Simulation summary

Task: estimate the PET-OMAD-S (machine-learned potential) result for ScTi6Mo (space group P-6m2).
Answer: lowest optical phonon at the zone centre (negative if imaginary) 80.90 cm⁻¹

Task: estimate the LDA result for CdSn3O4 (space group P4mm, No. 99) (using the MgSn3O4 cell parameters).
Answer: calculated smallest direct gap 1.097 eV

Q: What does PBEsol give for La2TiBiO6 (space group P4/mmm) (remark: doubtful)?
A: The density of states within about 0.2 eV of the Fermi level is 0.517 states/eV per atom.

Q: What does PBE+D3(BJ) give for MgCdZn2O4 (space group P1, No. 1) (ordered P1 structure with 73% unlike-atom pairs)?
A: The hole mass (harmonic mean over directions) is 0.649 m_e.

Task: estimate the PBEsol result for greenockite (cadmium sulfide) (biaxially strained by +2% in the (10-10) plane, cell otherwise fixed) (remark: without LO-TO splitting).
Answer: highest zone-center phonon frequency 278 cm-1
In the lab, CdS (F-43m) shows a highest zone-centre phonon of 246 cm⁻¹ (film, 4.1 nm, 100 K, in situ resonant Raman).

Task: estimate the PET-OMat-S (machine-learned potential) result for Ni3AgCu2Bi2 (space group Pmm2, No. 25).
Answer: lowest optical phonon at the zone centre (negative if imaginary) 32.02 cm⁻¹

Q: What does PBE give for TaFe (space group Cmmm, No. 65)?
A: The net magnetic moment is 0.00 μB/atom.

Task: estimate the HSE06@PBE result for Na2H2OTe (space group Pm, No. 6) ([010] axis strained uniaxially by -3%).
Answer: calculated band gap 2.19 eV

Task: estimate the r²SCAN result for SrNbO3 (space group Pm-3m, No. 221) (pressurized to 20 GPa).
Answer: density of states within about 0.2 eV of the Fermi level 0.211 states/eV per atom

Q: What does r²SCAN give for S (space group P3121)?
A: The density is 1.980 g/cm³, the mean distance to the nearest neighbour is 2.071 Å, the lattice constant c is 4.398 Å and the mean distance from the S site to its 2 nearest neighbours is 2.071 Å.
Experimentally, S (Fddd) has a density of 2.06 g/cm³ (293 K).

Task: estimate the PET-MAD-S 1.6 (machine-learned potential) result for AuGaSe2 (space group P3m1).
Answer: volume 25.5 Å³/atom

Q: What does EAM (force field) give for CoPtPdNi (space group Pm, No. 6) (-0.5% (001) biaxial strain)?
A: The volume is 12.8 Å³/atom.

Task: estimate the PBE result for Cs2Zn3N2Te (space group P6/mmm, No. 191).
Answer: formation energy -0.13 eV/atom

Q: What does r2SCAN+rVV10 give for δ2-molybdenum mononitride (pressurized to 2.5 GPa)?
A: The volume is 9.8 Å³/atom.
Experimentally, MoN (P63mc) at ambient pressure has a volume of 10.01 Å³/atom (diffraction).

Task: estimate the PBEsol result for B2 NiTi (space group Pm-3m, No. 221).
Answer: volume 13.1 Å³/atom
Experiment gives NiTi (P21/m) a volume of 13.69 Å³/atom (diffraction).

Q: What does RPBE give for cadmium gallate spinel?
A: The calculated smallest direct gap is 1.694 eV.
In experiments on CdGa2O4 (Fd-3m), the band gap is 3.5 eV (powder, diffuse reflectance).

Task: estimate the PBE result for LiTaO3 (lithium tantalate) (space group R-3c, No. 167).
Answer: formation energy -2.72 eV/atom
As measured, LiTaO3 (rhombohedral, R3c) has a formation enthalpy of -1416 kJ/mol (powder, 298 K, oxide melt solution calorimetry with thermochemical cycle).

Q: What does PET-MAD-S 1.6 (machine-learned potential) give for Ti4CN3 (space group Pmmm, No. 47) (remark: without LO-TO splitting)?
A: The highest zone-center phonon frequency is 620 cm-1.

Task: estimate the LDA result for Ga3Al3As5Sb (space group P3m1).
Answer: volume 23.2 Å³/atom

Task: estimate the PBE result for Li2Ag3In3 (space group Cm, No. 8) (+3% (001) biaxial strain) (remark: doubtful).
Answer: lattice constant a 9.106 Å, lattice constant b 4.627 Å, lattice constant c 8.911 Å and longest distance from In to its first shell of neighbours 3.321 Å

Task: estimate the r²SCAN result for Nb3VO8 (space group Cmmm, No. 65) ([001] axis strained uniaxially by +1.2%).
Answer: volume 11.5 Å³/atom

Task: estimate the PBEsol result for ErReAu4 (space group F-43m) (on the lattice of ErRePt4).
Answer: mean distance to the nearest neighbour 2.755 Å and mean distance from the Au site to its 6 nearest neighbours 2.610 Å

Task: estimate the PBEsol result for VSSe (space group P63mc).
Answer: calculated band gap 0.00 eV

Q: What does PBEsol give for YSc2In3N6 (space group Cm, No. 8) (remark: doubtful)?
A: The hole mass (harmonic mean over directions) is 0.625 m_e.

Q: What does r2SCAN+rVV10 give for ScAgI4 (space group P2/m, No. 10)?
A: The hole mass (harmonic mean over directions) is 0.672 m_e.

Task: estimate the rev-vdW-DF2 result for Sn2Ge2SSe3 (space group Pm, No. 6).
Answer: shortest distance from S to its first shell of neighbours 2.426 Å and longest distance from S to its first shell of neighbours 2.531 Å

Q: What does rSCAN give for SrO2 (strontium peroxide) (space group Cmmm, No. 65) (pressurized to 4 GPa) (remark: doubtful: it includes the strain energy of another functional's geometry)?
A: The enthalpy relative to the I4/mmm structure is 141.4 meV/atom.

Task: estimate the PBE result for tetragonal SrTiO3 (space group I4/mcm) (-3% biaxial strain in the (001) plane).
Answer: strain normal to the (001) plane 2.409 %

Q: What does LDA give for SnGe3Si2N8 (space group Pm) (+1.5% biaxial strain in the (001) plane)?
A: The mean electron effective mass is 0.32 m_e.

Task: estimate the MACE-MPA-0 (machine-learned potential) result for a sheet of Al2SeS (remark: without LO-TO splitting).
Answer: highest zone-center phonon frequency 434 cm-1

Q: What does AM05 give for Mn2P (dimanganese phosphide) (space group P-62m, No. 189) (ferromagnetically ordered)?
A: The net magnetic moment is 1.15 μB/atom.

Task: estimate the PBEsol result for a sheet of MoReS4 (+2.4% biaxial strain in its plane).
Answer: calculated band gap 0.00 eV